{"compound": "barium strontium oxide BaSrO2", "space_group": "P4/mmm, no. 123", "method": "rigid-ion Morse (force field)", "volume [Å³/atom]": 19.0}
{"compound": "Cs2RbTlPd2S4", "space_group": "Cm", "method": "HSEsol", "remark": "doubtful", "hole mass (harmonic mean over directions) [m_e]": 2.572}
{"compound": "Pt-Rh compound Pt3Rh", "space_group": "Pm-3m, no. 221", "system": "at a pressure of 6 GPa", "method": "LDA", "density of states within about 0.2 eV of the Fermi level [states/eV per atom]": 1.697, "mean Fermi velocity [10⁵ m/s]": 3.397}
{"compound": "cadmium tin sulfide Cd3SnS4", "space_group": "P4/mmm, no. 123", "method": "r2SCAN", "energy of formation [eV/atom]": -0.65}
{"compound": "Mn-Pd-Ni compound MnPdNi4", "space_group": "F-43m, no. 216", "method": "PBEsol", "volume [Å³/atom]": 11.7}
{"compound": "Al2Sc2InYN6", "space_group": "Cm, no. 8", "system": "under +4.5% shear between [001] and [010]", "method": "PBEsol", "static permittivity": 43.4}
{"compound": "3R-niobium disulfide", "method": "PBEsol+DMFT", "largest lasting moment of a d shell in the paramagnet [μB]": 0.262, "largest instantaneous moment of a d shell [μB]": 1.690, "mass enhancement of the quasiparticles": 1.183}
{"compound": "La-Cd-Zn-Al compound LaCdZnAl2", "space_group": "I-4m2, no. 119", "method": "r2SCAN+D4", "volume [Å³/atom]": 21.4}
{"compound": "Ag4Al", "space_group": "Immm", "method": "PBEsol", "density of states within about 0.2 eV of the Fermi level [states/eV per atom]": 0.245}
{"compound": "Ba-Au-Cu compound Ba2AuCu", "space_group": "Amm2, no. 38", "method": "PET-MAD-S 1.6 (machine-learned potential)", "lowest optical phonon at the zone centre (negative if imaginary) [cm⁻¹]": 59.65}
{"compound": "monoclinic TaBiBa2O6", "system": "+2% [001] uniaxial strain, lateral dimensions fixed", "experiment": "TaBiBa2O6 (R-3): band gap = 3.2 eV (film, 40 nm, optical absorption)", "method": "HSEsol", "calculated smallest direct gap [eV]": 3.441}
{"compound": "IrCdRbI2Br2Cl2", "space_group": "P1, no. 1", "method": "r2SCAN+D3(BJ)-ATM+SOC", "mean electron mass [m_e]": 1.43}
{"compound": "Nb-Ni-Al compound Nb2NiAl8", "space_group": "P4/mmm, no. 123", "method": "HSE06", "elastic constant C33 [GPa]": 204.1, "elastic constant C44 [GPa]": 79.40, "Poisson's ratio (Hill average)": 0.260, "longitudinal speed of sound in a polycrystal [km/s]": 7.127, "transverse speed of sound in a polycrystal [km/s]": 4.060, "elastic Debye temperature [K]": 539.6}
{"compound": "ZrTiZn4", "space_group": "F-43m", "method": "r2SCAN+rVV10", "volume [Å³/atom]": 15.5}
{"compound": "Ag2In2SeSTe2", "space_group": "P1", "method": "HSE06", "lowest optical phonon at the zone centre (negative if imaginary) [cm⁻¹]": 32.10}
{"compound": "Ta-Ru compound Ta5Ru", "space_group": "Cmmm, no. 65", "system": "+4.5% [100] uniaxial strain, lateral dimensions fixed", "method": "PBEsol", "density of states within about 0.2 eV of the Fermi level [states/eV per atom]": 0.784, "energy relative to the unstrained cell [meV/atom]": 31.80, "uniaxial stress, positive in tension [GPa]": 13.23}
{"compound": "SrMg3Cd2", "space_group": "P6/mmm", "method": "rev-vdW-DF2", "density of states within about 0.2 eV of the Fermi level [states/eV per atom]": 0.540}
{"compound": "RbMgAuTe2", "space_group": "Cmme", "method": "r2SCAN", "volume [Å³/atom]": 34.6}
{"compound": "MoSiGe", "space_group": "P3_212, no. 153", "system": "(0001)-plane biaxial strain: -0.75%", "method": "r2SCAN", "energy relative to the unstrained cell [meV/atom]": 1.892, "mean in-plane stress, positive in tension [GPa]": -2.908}
{"compound": "titanium oxide Ti6O", "space_group": "P-31m, no. 162", "system": "(11-20)-plane biaxial strain: -2%", "experiment": "unstrained Ti6O (P-31m): volume = 15.43 Å³/atom (diffraction)", "method": "GFN1-xTB (tight binding)", "volume [Å³/atom]": 15.5}
{"compound": "NiRe2O8", "space_group": "P-3m1", "system": "+3% biaxial strain in the (0001) plane", "method": "SCAN+rVV10", "largest spin moment on one atom [μB]": 1.719, "energy relative to the unstrained cell [meV/atom]": 7.832, "mean in-plane stress, positive in tension [GPa]": 2.583}
{"compound": "Sn2Ge7Si3", "space_group": "P3m1, no. 156", "method": "optB88-vdW", "volume [Å³/atom]": 25.1}
{"compound": "hafnium titanium indium boride HfTi2InB", "space_group": "P4/mmm, no. 123", "method": "r2SCAN+SOC", "volume [Å³/atom]": 17.2}
{"compound": "pyrophyllite dehydroxylate (Al2Si4O11)", "system": "(001)-plane biaxial strain: +1.5%", "method": "G0W0+BSE", "binding energy of the lowest direct exciton [eV]": 1.136, "energy of the lowest bright exciton [eV]": 5.995, "refractive index at 589 nm with excitons": 1.580}